Simulation summary

Ba2O(SO4) (space group C2/m) by r²SCAN0 (remark: without LO-TO splitting) -> highest phonon wavenumber at q = 0 (without LO–TO splitting) 1195 cm^-1
tetragonal YSc2Pd3 (space group P4/mmm, tetragonal) by r2SCAN meta-GGA -> r2SCAN resistivity of a square wire of width 8 nm at 300 K, including any spin-orbit correction 17.8 micro-ohm cm, r2SCAN Drude scattering time τ of electrons at 300 K, including any SOC correction 10.2 fs, ρ_ph(77 K) from Ziman's formula (r2SCAN, with any SOC correction) 2.73 micro-ohm cm, r²SCAN intraband plasma frequency with spin-orbit coupling correction, if any 5.99 eV, relative increase in electron-phonon resistivity with temperature at 300 K in r²SCAN (spin-orbit correction included, if any) 0.347 % per K, r2SCAN electrical resistivity anisotropy ratio (max/min, including any SOC correction) 1.32
cubic Zr3Ni3Sb4 (space group I-43d, cubic), (411) facet, spin polarisation off by r2SCAN meta-GGA (remark: may be polar) -> surface energy 1.4 J/m2
orthorhombic HfSnS3 (space group Pnma, orthorhombic) by r2SCAN meta-GGA -> r2SCAN-calculated ε_inf 8.77
orthorhombic SrZnSnSe4 (space group Fdd2, orthorhombic) by r²SCAN+rVV10 -> cell volume per atom 28 Å³ per atom
tetragonal PrZrIr (space group P4/nmm, tetragonal) by r2SCAN meta-GGA -> bulk modulus B 102 GPa
Hf3Mn2Ga6 (space group Pmmn), (011) surface by r2SCAN meta-GGA -> surface energy 1.5 J/m2
orthorhombic TmMnGe (space group Pnma, orthorhombic) by r²SCAN, at 300 K with vibrations -> mean atomic volume at T = 300 K (r²SCAN, lattice vibrations included) 19.37 Å³ per atom; vs measured: volume = 18.95 Å³/atom (diffraction)
tetragonal Be2GeSiAs4 (space group I-4, tetragonal) by Boltzmann equation in r²SCAN -> off-diagonal fraction κ_OD/κ_L at 300 K (BTE, r2SCAN) 0.08 %, ratio of maximum to minimum directional lattice thermal conductivity at 300 K from the Boltzmann transport equation with the r2SCAN functional 1.05, smallest principal value of the lattice thermal conductivity tensor at 300 K from the Boltzmann transport equation with r²SCAN 56.20 W/mK, average phonon linewidth-to-frequency ratio at 300 K from the Boltzmann transport equation with r2SCAN 0.27 %, r2SCAN direction-averaged lattice thermal conductivity κ_L at 300 K 58.2 W/mK
orthorhombic MgB2O4 (magnesium metaborate) (space group Pbcn, orthorhombic), (001) facet by r²SCAN+rVV10 -> surface energy 0.8 J/m2
monoclinic Na2CuFeO4 (space group P2/m, monoclinic) by HSE06 hybrid DFT -> theoretical band-gap energy 1.8 eV
orthorhombic LiLa2Te3 (space group Immm, orthorhombic) by r²SCAN+rVV10 -> cell volume per atom 32 Å³ per atom
orthorhombic Ti3Zn2Ga (space group Cmmm, orthorhombic) by r²SCAN, from the optical spectrum -> ω_p,intra 4.04 eV
tetragonal WSi2 (space group I4/mmm) by r2SCAN meta-GGA -> magnetization M 0.0 μ_B/atom
beta-strontium imide by BSE on r²SCAN -> N K-edge linear dichroism 1.92 Mb, BSE core-exciton binding energy of the first N K-edge peak -0.5 eV
MgCr2O4 (space group Fd-3m) by Boltzmann equation in r²SCAN (remark: without scattering by spins) -> ratio of maximum to minimum directional lattice thermal conductivity at 300 K from the Boltzmann transport equation with the r2SCAN functional 1.00, smallest principal value of the lattice thermal conductivity tensor at 300 K from the Boltzmann transport equation with r²SCAN 55.05 W/mK, r2SCAN direction-averaged lattice thermal conductivity κ_L at 300 K 55.05 W/mK
tetragonal PdV2O6 (space group P4_2/mnm, tetragonal) by r²SCAN+U -> theoretical minimum vertical gap between the valence and conduction bands 0.70 eV
triclinic CsS3 (space group P-1, triclinic) by r2SCAN meta-GGA -> shear modulus G 7 GPa, Young's modulus 17 GPa
Mg2Ge3O8 (space group P4332) by r²SCAN, without spin-orbit coupling, at 300 K -> conduction-band density of states effective mass 0.35 mₑ, valence-band DOS effective mass 20.62 mₑ
orthorhombic K2Pt(CN)4 (potassium tetracyanoplatinate(II)) (space group Pccn, orthorhombic) by HSE06 hybrid DFT -> formation enthalpy -0.2 eV atom⁻¹
tetragonal YPt2Zn4 (space group P4_2/mnm, tetragonal) by r2SCAN meta-GGA -> bulk modulus B 122 GPa
Ruddlesden-Popper barium orthostannate (space group I4/mmm, tetragonal) by r2SCAN meta-GGA -> density 6.60 g/cc, energy above the convex hull of competing phases -30 meV/atom, cohesive energy per atom 5.28 eV atom⁻¹; vs measured: Ba2SnO4 (I4/mmm): density = 6.4 g/cm³ (nanostructure, experimental, nanocrystalline powder, hydrostatic in toluene)
defect chalcopyrite cadmium gallium selenide, (102) facet by r2SCAN meta-GGA -> surface energy 0.5 J/m2
rhombohedral Ba6PtCu (space group R-3, rhombohedral) by r2SCAN meta-GGA -> bulk modulus B 12 GPa
hexagonal Sc3Zr2Sb3 (space group P6_3/mcm, hexagonal) by r2SCAN meta-GGA -> magnetization M 0.0 μ_B/atom
hexagonal CrN2 (chromium dinitride) (space group P6_3/mmc, hexagonal) by DD-r²SCANH -> theoretical band-gap energy 0.8 eV
monoclinic Ag2ZnSiO4 (space group Pc, monoclinic), (010) facet by r²SCAN+rVV10 -> E_vac − E_VBM 5.7 eV
orthorhombic K2Ni3Se4 (space group Fddd, orthorhombic) by r²SCAN+rVV10 -> density 4.68 g/cc, energy above the convex hull of competing phases -34 meV/atom, cohesive energy per atom 3.78 eV atom⁻¹
monoclinic Ca2InTaO6 (space group P2_1/c, monoclinic) by TASK -> theoretical TASK band gap indirectness (E_dir − E_g) 0.19 eV
tetragonal Ta5Mn3 (space group P4/mmm, tetragonal) by r2SCAN meta-GGA -> magnetization M 0.0 μ_B/atom
Hf2AlN MAX phase by HSE06 hybrid DFT (remark: without scattering by electrons; metallic, and in good metals electrons carry most of the heat; the lattice part leaves out scattering by electrons, so may be too high) -> Wiedemann–Franz estimate of the electron thermal conductivity in r2SCAN at 300 K 40.00 W/mK, lattice thermal conductivity along the a axis at 300 K from the Boltzmann transport equation with HSE06 32.90 W/mK, lattice thermal conductivity κ_b at 300 K from HSE06 BTE calculations 32.90 W/mK, lattice thermal conductivity along the c axis at 300 K (BTE, HSE06) 16.67 W/mK, HSE06-BTE average κ_lat at 300 K with no isotope scattering 28.87 W/mK, HSE06 BTE lattice thermal conductivity κ_L in the best-conducting direction at 300 K 32.90 W/mK
hexagonal Ba3(BO3)As (space group P6_3/mmc, hexagonal) by r2SCAN meta-GGA -> cell volume per atom 23 Å³ per atom; vs measured: volume = 22.50 Å³/atom (diffraction)